Simulation summary

HISS gives Au3AlGa2O6 (C2/m) a calculated smallest direct gap of 2.471 eV.

BEEF-vdW gives tetragonal CaAg5Ga (No. 119) a formation energy of -0.16 eV/atom.

DFT (LDA) predicts that BeCd3Te4 (P-43m) (remark: doubtful: it includes the strain energy of another functional's geometry) has a formation energy of -0.30 eV/atom.

sX-LDA predicts that trigonal InSiCN (No. 156) has a calculated band gap of 2.21 eV.

r²SCAN-L predicts that D019 MoCo3 (P63/mmc) has a calculated band gap of 0.00 eV.

MN15-L predicts that trigonal AcHgO6I (No. 149) has a calculated smallest direct gap of 2.225 eV.

DFT-PBEsol gives trigonal dizirconium carbide (Zr2C) (No. 164) a lowest optical phonon at the zone centre (negative if imaginary) of 175.8 cm⁻¹.

DFT-r2SCAN gives tetragonal Sc2Pd4ZnGa (No. 123) a density of states within about 0.2 eV of the Fermi level of 0.511 states/eV per atom.

vdW-DF-cx predicts that trigonal Sn3PtS6Se2 (No. 156) (remark: doubtful: the gap is so narrow that the bands may be inverted) has a hole mass (harmonic mean over directions) of 1.599 m_e.

MACE-MPA-0+D3(BJ) (machine-learned potential) gives monoclinic MgHg3SeTe3 (No. 8) a shear modulus (Hill average) of 12.12 GPa, a Young's modulus (Hill average) of 33.03 GPa, a highest zone-centre vibration of the computed cell of 254.3 cm⁻¹, a Poisson's ratio (Hill average) of 0.363, a longitudinal speed of sound in a polycrystal of 2.881 km/s and a transverse speed of sound in a polycrystal of 1.337 km/s.

In experiments on SrTe (Fm-3m), the smallest direct gap is 3.6 eV (optical spectroscopy). DFT-PBEsol gives CsCl-type strontium telluride a calculated smallest direct gap of 0.261 eV.

DFT-r2SCAN gives tetragonal W3Al2 (No. 127) a volume of 15.1 Å³/atom.

PET-OMat-S (machine-learned potential) predicts that tetragonal Sc2Sn (No. 139) (remark: doubtful: it relaxed to a cell whose proportions differ from the given one's by over 8%) has an elastic constant C11 of 63.26 GPa, an elastic constant C12 of 88.34 GPa, an elastic constant C13 of 54.50 GPa, an elastic constant C33 of 71.70 GPa and an elastic constant C44 of 40.64 GPa.

DFT-r2SCAN gives hexagonal Mg3Y3IrSi2 (No. 189) a density of 5.113 g/cm³, a mean distance to the nearest neighbour of 2.823 Å, a lattice constant a of 7.189 Å, a lattice constant c of 4.268 Å and a mean distance from the Ir site to its 9 nearest neighbours of 2.809 Å.

DFT-r2SCAN gives tetragonal HfVGa (No. 129) a density of states within about 0.2 eV of the Fermi level of 0.803 states/eV per atom, a Drude plasma energy (mean over directions) of 4.476 eV, a Drude plasma energy (in the basal plane) of 5.032 eV, a Drude plasma energy (along c) of 3.080 eV, a resistivity times mean free path, ρλ (mean over directions) of 9.982 10⁻¹⁶ Ω m² and a resistivity times mean free path, ρλ (in the basal plane) of 7.944 10⁻¹⁶ Ω m².

DFT-PBEsol predicts that tetragonal LaTiSiGe2 (No. 119) has a lowest optical phonon at the zone centre (negative if imaginary) of 109.0 cm⁻¹.